First-principles data

With AM05, we obtain for Ga2Se2Te in I4_1md (-0.5% uniaxial deformation along [001]) a volume of 28.9 Å³/atom. Experimentally, unstrained Ga2Se2Te (I41md) has a volume of 28.26 Å³/atom (diffraction).
Calculations on Au2Ag in I4/mmm with AM05 yield a computed band gap of 0.00 eV.
Calculations on MnWV4 in F-43m with MACE-MPA-0 (machine-learned potential) yield a lowest optical phonon at the zone centre (negative if imaginary) of 113.1 cm⁻¹.
With HSE06, we obtain for ordered In2S0.5Se0.5 in C2/m (ε_biax = -1% in the (001) plane) a computed band gap of 0.00 eV.
Calculations on AuAlS2 in P63/mmc with r²SCAN+D4 yield an electron effective mass of 0.31 m_e.
Calculations on Ba3PtAu2P3 in R32 with PBEsol yield a density of states within about 0.2 eV of the Fermi level of 0.171 states/eV per atom, a shear modulus (Hill average) of 36.96 GPa, a Young's modulus (Hill average) of 94.87 GPa, an elastic constant C11 of 144.4 GPa, an elastic constant C12 of 66.72 GPa and an elastic constant C13 of 35.04 GPa.
Calculations on NaAlPoTe in Ima2 with SCAN+rVV10 (remark: doubtful) yield a hole mass (harmonic mean over directions) of 0.457 m_e.
Calculations on Ru7Rh in Cmm2 with r2SCAN yield a density of states within about 0.2 eV of the Fermi level of 0.809 states/eV per atom.
Calculations on Ti3RuRh2 in P4/mmm with r2SCAN yield a formation energy of -0.80 eV/atom.
Calculations on CrW3Si8 in C222 with SevenNet-l3i5 (machine-learned potential) (remark: doubtful: the cell and its end members may not have kept one structure) yield an energy of mixing from CrSi2 and WSi2 in the Fddd structure of 13.59 meV/atom.
With PBEsol, we obtain for AgPS in Pnma (pressure: 4.5 GPa) a volume of 18.9 Å³/atom.
With HSE06, we obtain for BeZnTe2 in Pmc2_1 a computed band gap of 2.41 eV.
With r2SCAN, we obtain for BeCdZn2Se4 in R3m a lowest optical phonon at the zone centre (negative if imaginary) of 33.53 cm⁻¹, a mean electronic relative permittivity of 6.257 and a long-wavelength refractive index (mean over directions) of 2.501.
Calculations on TlHgInCl6 in P312 with PET-MAD-S 1.6 (machine-learned potential) yield an elastic constant C44 of 6.17 GPa, a Poisson's ratio (Hill average) of 0.378, a longitudinal speed of sound in a polycrystal of 2.322 km/s, a transverse speed of sound in a polycrystal of 1.027 km/s and an elastic Debye temperature of 109.5 K.
Calculations on SrAgZn in P4/nmm with r2SCAN yield a density of 5.592 g/cm³, a mean distance to the nearest neighbour of 2.900 Å, a lattice constant a of 4.579 Å, a lattice constant c of 7.390 Å and a mean distance from the Ag site to its 4 nearest neighbours of 2.692 Å.
Calculations on K3HCl2 in P-3m1 with r2SCAN (remark: without LO-TO splitting) yield a highest zone-center phonon of 630 cm-1.
Calculations on SnZnS2 in P3m1 with LDA (remark: without LO-TO splitting) yield a highest zone-center phonon of 331 cm-1.
With PBEsol, we obtain for nickel oxide (NiO) in R-3m (-2.25% strain along [11-20], no Poisson relaxation) a mean distance to the nearest neighbour of 2.037 Å, a shortest distance from Ni to its first shell of neighbours of 2.037 Å and a longest distance from Ni to its first shell of neighbours of 2.060 Å.
With PBEsol, we obtain for ordered CuIn0.5Ga0.5O2 in P2/m (remark: doubtful) a static dielectric constant of 9.9.
Calculations on ordered Hf0.5Ti0.5GeC2 in P3m1 with PBEsol yield a formation energy of 0.23 eV/atom.
Calculations on MgHfPtZn in F-43m (at 10 GPa) with HSE06 yield a density of states within about 0.2 eV of the Fermi level of 0.330 states/eV per atom and a mean Fermi velocity of 4.891 10⁵ m/s.
With MACE-MPA-0 (machine-learned potential), we obtain for Mg3Cd3Se2Te4 in P3m1 a formation energy of -0.78 eV/atom.
Calculations on HgBe3S2Se2 in Pmm2 (ε_biax = -0.8% in the (001) plane) with MACE-MPA-0 (machine-learned potential) yield an energy relative to the unstrained cell of 0.768 meV/atom and a mean in-plane stress, positive in tension of -0.828 GPa.
Calculations on Rb6H4IBr in C2/m with HSE06 yield a computed smallest direct gap of 4.261 eV, a shear modulus (Hill average) of 6.63 GPa, a Young's modulus (Hill average) of 16.44 GPa, a Poisson's ratio (Hill average) of 0.241, a longitudinal speed of sound in a polycrystal of 2.562 km/s and a transverse speed of sound in a polycrystal of 1.497 km/s.